| Crystal | Symmetry | Theory | Remark | ρ(300 K) [μΩ cm] | experiment |
|---|---|---|---|---|---|
| LaZrSi$_{3}$ | #194 | DFT-PBEsol | - | 26 | - |
| HfCo$_{2}$ZnGe$_{2}$ | #164 | DFT-r2SCAN | - | 48 | - |
| CaAu$_{2}$Al | #194 | DFT-r2SCAN | - | 14 | - |
| AlB2-type zirconium boride | - | DFT-r2SCAN | doubtful: two programs disagree under PBEsol | 5 | resistivity 10 μΩ cm (AlB2-type hexagonal, ceramic, 300 K, four-probe ac resistivity) |
| Zr$_{6}$GaAl | #187 | DFT-PBEsol | - | 63 | - |
| ZrPdSi$_{2}$ | #166 | DFT-PBEsol | - | 24 | - |
| Hf$_{2}$ZrC$_{3}$ | #139 | DFT-PBEsol | - | 16 | - |
| SrCaLa$_{2}$Pt | #123 | DFT-PBEsol | - | 81 | - |